First-principles data

Compound  Space group  Case  Functional  Remark  Theoretical band gap [eV]  lab value
ordered Zr0.2Ti0.8N  Immm, orthorhombic  at 1.5 GPa  PBEsol  -  0.00  -
AlB2N3  Cmc2_1, orthorhombic  -  PBE  -  4.14  -
Au7Zn  P2/m  +1.5% uniaxial strain along [010]  LDA  -  0.00  -
ordered In0.25Ga0.75P  Cm, monoclinic  +3.6% biaxial strain in the (100) plane, other dimensions held  HSE06@PBE  -  1.39  -
HfZr2Ti2N5  Immm, orthorhombic  +0.5% biaxial strain in the (001) plane  PBEsol  -  0.00  -
FeAl2F9  P-3m1, trigonal  -  LDA  -  2.02  -
half-Heusler niobium iron antimonide  -  -  GW (G0W0 from LDA)  -  0.30  band gap 0.41 eV (room-temperature FTIR reflectance)
BC2P  Pmm2, orthorhombic  -  GW (G0W0 from PBE)  -  0.99  -
In5GaN6  Cm  -  PBE+D3(BJ)  doubtful: the gap is so narrow that the bands may be crossed or inverted  0.07  -
ordered Si0.5Ge0.5  P-6m2, hexagonal  -1% uniaxial strain along [11-20]  HSE06  -  0.87  Si0.5Ge0.5 (alloy, amorphous): optical gap 1.43 eV (film, hydrogenated a-Si,Ge:H, about 50 at.% Ge, magnetron sputtered, Tauc plot)
CsMnF3  Pm-3m  on the lattice of RbMnF3  WC  -  2.84  -
Se (selenium)  P3_121, trigonal  -2.4% biaxial strain in the (0001) plane  PBE+D3(BJ)+SOC  doubtful: the gap is so narrow that the bands may be crossed or inverted  0.09  unstrained Se (P3121): band gap 1.8 eV (0 K)
beta-tin-type indium antimonide  I-4m2, tetragonal  -1% biaxial strain in the (001) plane  r²SCAN+rVV10  -  0.00  unstrained InSb (zinc blende, F-43m): band gap 0.24 eV
CdZrO3 (cadmium zirconate)  R3c, rhombohedral  +3% uniaxial strain along [1-100]  PBEsol  -  2.46  -
ZrTi4V2N7  R3m, rhombohedral  +2% biaxial strain in the (0001) plane  WC  -  0.00  -
Na2PbGeS4  C2/m, monoclinic  -  PBE  -  0.00  -
TiSSe  -  atomically thin sheet, +2.4% uniaxial strain in its plane, at right angles to a shortest lattice vector  SCAN  -  0.00  -
TaNbV2O10  Pm, monoclinic  -  revPBE  -  1.49  -
orthorhombic perovskite rubidium niobate  -  -  HSE06  -  3.70  -
LaFe3Sn2  P6/mmm  -  PBE  -  0.00  -
RbGaCuAs2  P-4m2  at 8 GPa  PBE  -  0.00  -
VB2 (vanadium diboride)  P6_3/mmc, hexagonal  -  r²SCAN+rVV10  -  0.00  VB2 (phase not stated): band gap 0 eV (metallic, no gap)
ordered PbS0.5Se0.5  -  atomically thin sheet  HSE03  -  1.83  -
LiCuBr2  Pmn2_1, orthorhombic  -  HSEsol  -  3.06  -
Sr4RhNbO8  C2/m, monoclinic  -  r²SCAN  -  0.59  -
Hf3CN2  C2/m, monoclinic  C2/m order with 44% unlike pairs  AM05  -  0.00  -
PbZnTe2  R3m, rhombohedral  -  PBE  -  0.69  -
ordered W0.5Mo0.5S2  P-6m2, hexagonal  -  GFN1-xTB (tight binding)  doubtful: it relaxed to a cell whose proportions differ from the given one's by over 8%  0.93  W0.5Mo0.5S2 (alloy, P63/mmc): band gap 1.4 eV (photoluminescence at ambient conditions)
RbAgO  I4/mmm  on the lattice of CsAgO  PBEsol  -  1.38  -
InAlPSb  Pmm2, orthorhombic  +2.4% uniaxial strain along [001]  PBEsol+D3(BJ)  -  0.30  -
cinnabar-type mercuric oxide  -  -1.5% biaxial strain in the (0001) plane  HSE06@PBE  -  2.10  unstrained HgO (Pnma): band gap 2.2 eV (at an unstated temperature)
1T-hafnium disulfide  P-3m1, trigonal  +3% biaxial strain in the (0001) plane  HSE06@PBE  -  1.95  unstrained HfS2 (1T octahedral layered, P-3m1): band gap 1.96 eV